Calculated properties

tetragonal KNaS in P4/nmm, temperature: 300 by Boltzmann equation in PET-MAD (on a structure that the potential relaxed and DFT didn't) => direction-averaged lattice thermal conductivity at 300 K from the phonon BTE with a machine-learning interatomic potential 2.50 W/(m·K), lattice thermal conductivity (LTC) along the highest-LTC direction, MLFF-based BTE, 300 K 2.70 W/(m·K), phonon thermal conductivity κph in the direction where it is lowest, from the Boltzmann equation with an ML potential at 300 K 2.20 W/(m·K), ratio of maximum to minimum directional lattice thermal conductivity at 300 K from the Boltzmann transport equation with a machine learning interatomic potential 1.23, isotropic average of κl at 300 K in the absence of isotopic disorder (MLFF-based Boltzmann transport calculation) 2.50 W/(m·K), mean relative phonon linewidth at 300 K (BTE, machine-learning potential) 3.0 %
tetragonal sodium zinc antimonide in P4/nmm, temperature: 300 by Boltzmann equation in PET-MAD (on a structure that the potential relaxed and DFT didn't) => direction-averaged lattice thermal conductivity at 300 K from the phonon BTE with a machine-learning interatomic potential 1.50 W/(m·K), lattice thermal conductivity (LTC) along the highest-LTC direction, MLFF-based BTE, 300 K 1.70 W/(m·K), phonon thermal conductivity κph in the direction where it is lowest, from the Boltzmann equation with an ML potential at 300 K 1.00 W/(m·K), ratio of maximum to minimum directional lattice thermal conductivity at 300 K from the Boltzmann transport equation with a machine learning interatomic potential 1.68, isotropic average of κl at 300 K in the absence of isotopic disorder (MLFF-based Boltzmann transport calculation) 1.50 W/(m·K), mean relative phonon linewidth at 300 K (BTE, machine-learning potential) 4.3 % [experimental value: thermal conductivity = 1.5 W/(m K) (polycrystal, 100% dense, 295 K, less the electrons' part, total less Wiedemann-Franz part)]